How well do first-principles methods describe YbGa2Ge3 (Cmc21)?

Volume: calculated: r2SCAN 21.4 Å³/atom | lab: 21.68 Å³/atom (diffraction)